First-principles data

- tetragonal perovskite KNbO<sub>3</sub>: r²SCAN computed E<sub>g</sub> (direct) 2.902 eV
- LiBS<sub>2</sub> (space group R3m, rhombohedral), at 8 GPa: AM05 computed E<sub>g</sub> (direct) 1.418 eV
- WMo<sub>3</sub>S<sub>3</sub>Se<sub>5</sub> (space group P3m1, trigonal), -1.5% biaxial strain in the (0001) plane: GFN1-xTB (tight binding) (remark: doubtful: it relaxed to a cell whose proportions differ from the given one's by over 8%) computed E<sub>g</sub> (direct) 1.137 eV
- cubic perovskite LaAlO<sub>3</sub>, -3% uniaxial strain along [111]: GW (G0W0@PBE) computed E<sub>g</sub> (direct) 4.758 eV [observed: unstrained LaAlO3 (R-3c): band gap = 5.6 eV (single crystal, optical measurement)]
- CuGaSTe (space group R3m): HSE06 computed E<sub>g</sub> (direct) 1.533 eV
- KLaSn<sub>2</sub>O<sub>6</sub> (space group P4/mmm, tetragonal), +2.4% biaxial strain in the (001) plane: HSE06 computed E<sub>g</sub> (direct) 3.337 eV
- Ge<sub>2</sub>Bi<sub>3</sub>SbTe<sub>8</sub>, free-standing 2D crystal, -1.5% biaxial strain in its plane: HSE06@PBE computed E<sub>g</sub> (direct) 1.412 eV
- Cd<sub>2</sub>ZnS<sub>3</sub> (space group I-4m2, tetragonal): PW91 computed E<sub>g</sub> (direct) 1.342 eV
- GaAl2As3 (space group P3m1): HSE06@PBE computed E<sub>g</sub> (direct) 1.894 eV
- Te<sub>2</sub>MoO<sub>9</sub> (space group Cmmm, orthorhombic), at 5 GPa: GLLB-SC computed E<sub>g</sub> (direct) 2.725 eV
- Ga<sub>3</sub>AlN<sub>4</sub> (space group P3m1, trigonal), +1% uniaxial strain along [0001]: HSE06@PBE computed E<sub>g</sub> (direct) 3.287 eV [observed: Ga3AlN4 (alloy, P63mc): band gap = 3.95 eV (film, 106 nm, 300 K, spectroscopic ellipsometry)]
- Sc<sub>2</sub>MgO<sub>4</sub> (space group R3m, rhombohedral), at 10 GPa: HSE06 computed E<sub>g</sub> (direct) 5.038 eV